Computed values

crystal; symmetry; system; lab value; method; remark; calculated minimum direct band gap [eV]
triclinic TaVNb2O10; P1; -; -; HSEsol; -; 2.942
cubic Ba2AlTaO6 (barium aluminum tantalate); Fm-3m; -; -; GW (G₀W₀@PBEsol); -; 5.262
In2SeS; Pm; -2% uniaxial strain along [100]; -; revTPSS; -; 0.775
La2Ti2O7; Cmc21; -3.6% uniaxial strain along [010], other dimensions held; unstrained La2Ti2O7 (monoclinic perovskite, P21): band gap = 3.8 eV; WC; -; 2.805
cubic RuSi (ruthenium monosilicide); P213; on the lattice of CoSi; -; WC; -; 0.274
monoclinic Zn6GaAl3O12; Cm; -1% biaxial strain in the (001) plane; -; PBEsol; -; 1.506
orthorhombic Na2Bi2S3Se; Imm2; -; -; PBEsol; doubtful: the k-points may have missed a band edge, or a crossing of bands; 0.846
monoclinic WMoO6; P21; -1% biaxial strain in the (001) plane; -; LDA; -; 1.524
trigonal ZnSnSSe; P3m1; -; -; LDA; -; 0.424
orthorhombic Pb2ZrSnO6; Pmm2; +0.75% uniaxial strain along [100]; -; HSE06@PBE; -; 3.902
w-boron nitride; -; +0.5% uniaxial strain along [0001]; BN (hexagonal (layered), P63/mmc): smallest direct gap = 6.42 eV (film, 300 K, photocurrent excitation spectroscopy); HSE06@PBE; -; 9.982
rhombohedral GaAl3O6; R3; -; GaAl3O6 (alloy, R-3c): band gap = 7.88 eV (film, XPS energy-loss onset); HSE06@PBE; -; 6.356
Al4TeSe2S; -; sheet; -; PBE+D3(BJ); -; 1.637
hexagonal ScGaO3; P63/mmc; -; -; PBEsol0; -; 5.165
cubic Al3GaAs4; P-43m; -; Ga0.25Al0.75As (alloy, F-43m): smallest direct gap = 2.42 eV (300 K, Schottky barrier photoresponse); GW (G₀W₀@PBE); -; 1.882
orthorhombic PbGeSiN4; I212121; -; -; HSE06@PBE; -; 1.775
orthorhombic ZrS2 (zirconium(IV) sulfide); Pca21; -; -; GW (G₀W₀@PBEsol); -; 1.907
InS; R3m; on the lattice of InSe; unstrained InS (orthorhombic, Pnnm): smallest direct gap = 2.58 eV (single crystal, 10 K, optical absorption); r2SCAN+rVV10; -; 0.845
orthorhombic Ga4AlP5; Imm2; -; -; HSE06@PBE; -; 2.427
trigonal TiSnS4; P-3m1; -1.6% biaxial strain in the (0001) plane; -; AM05; doubtful: the gap is so narrow that the bands may be crossed or inverted; 0.487
monoclinic ScIn2GaN4; Cm; at 7.5 GPa; -; LDA; -; 1.236
monoclinic GaAlSe3; Cm; -; -; HSE06@PBE; -; 1.701
tetragonal Li4PH; I41/a; -; -; PBE+D3; -; 1.535
trigonal InAlN2; P3m1; +2% uniaxial strain along [0001], other dimensions held; Al0.5In0.5N (alloy, wurtzite, P63mc): optical gap = 2.56 eV (film, sputtered on sapphire, degenerate n-type 10^20-10^21 cm-3, Burstein-Moss shifted); GLLB-SC; -; 1.673